HSE06 run on NaCd2InBr6 in R3 finished: V/N = 31.3 Å^3/atom
PBEsol run on chalcopyrite ZnSiP₂ in I4̄2d, No. 122, under an applied pressure of 2.5 GPa finished: V/N = 18.2 Å^3/atom
BEEF-vdW run on In5NAs3Sb in R3m finished: V/N = 28.6 Å^3/atom
PET-OMat-S (machine-learned potential) run on Bi₃Tl₃Se₂STe₃ in Cm, No. 8 finished: V/N = 33.2 Å^3/atom
PBEsol run on kesterite Cu₂ZnSnSe₄ in I4̄, No. 82, uniaxial strain ε = -1% along [001] finished: V/N = 22.6 Å^3/atom; vs expt.: unstrained Cu2ZnSnSe4 (I-42m): volume = 22.93 Å³/atom (diffraction)
HSE06 run on BaCu₂Se₂ in I4₁/amd, No. 141 finished: V/N = 28.4 Å^3/atom; vs expt.: BaCu2Se2 (Pnma): volume = 21.78 Å³/atom (diffraction)
LDA run on InGaAsSb in Pmm2 finished: V/N = 27.7 Å^3/atom
PBEsol run on SnSi3 in R3m, +0.8% biaxial strain in the (0001) plane finished: V/N = 23.6 Å^3/atom
HISS run on MgCd4Se2Te3 in I-4m2 finished: V/N = 31.6 Å^3/atom
EAM (force field) run on Zr2Co2Ag in Immm, -0.75% biaxial strain in the (001) plane (remark: doubtful: it relaxed to a cell whose proportions differ from the given one's by over 8%) finished: V/N = 16.7 Å^3/atom
PBEsol run on NbN in P6̄2m, No. 189 finished: V/N = 11.2 Å^3/atom; vs expt.: NbN (Fm-3m): volume = 10.57 Å³/atom (diffraction)
HSE06 run on In₃VSe₄ in I4̄3m, No. 217 finished: V/N = 28.7 Å^3/atom
HSEsol run on Al₇Sn₃ in C2/m, No. 12 finished: V/N = 19.5 Å^3/atom
r²SCAN+D3(BJ) run on Mo₂SSe₂Te in Pm, No. 6 finished: V/N = 21.1 Å^3/atom
PET-OMat-S (machine-learned potential) run on rhombohedral Bi in R-3m, -1.6% biaxial strain in the (11-20) plane finished: V/N = 35.9 Å^3/atom; vs expt.: unstrained Bi (R-3m): volume = 35.39 Å³/atom (diffraction)
AM05 run on NiPd₃In₂ in P3̄m1, No. 164 finished: V/N = 15.5 Å^3/atom
EAM (force field) run on Mo₃Co₃Al₂ in R32, No. 155, under an applied pressure of 12 GPa finished: V/N = 13.7 Å^3/atom
MACE-MPA-0 (machine-learned potential) run on ZnGeO₃ in P1̄, No. 2 finished: V/N = 14.6 Å^3/atom
HISS run on La₆As₃P in Cm, No. 8, uniaxial strain ε = +0.5% along [100] finished: V/N = 33.6 Å^3/atom
r2SCAN run on CuAlS₂ in P6₃/mmc, No. 194, uniaxial strain ε = -1.2% along [112̄0] finished: V/N = 18.4 Å^3/atom; vs expt.: unstrained CuAlS2 (I-42d): volume = 18.57 Å³/atom (diffraction)
PET-OMat-S (machine-learned potential) run on ScCu₂Sn₃ in P6/mmm, No. 191 finished: V/N = 22.1 Å^3/atom
r2SCAN run on Al₂NP in R3m, No. 160, under an applied pressure of 2.5 GPa finished: V/N = 14.7 Å^3/atom
MS-PBEl run on NbSi₅C₆ in P3m1, No. 156 finished: V/N = 11.1 Å^3/atom
PET-MAD-S 1.6 (machine-learned potential) run on ZrMo₂C₂ in Immm, No. 71 finished: V/N = 13.2 Å^3/atom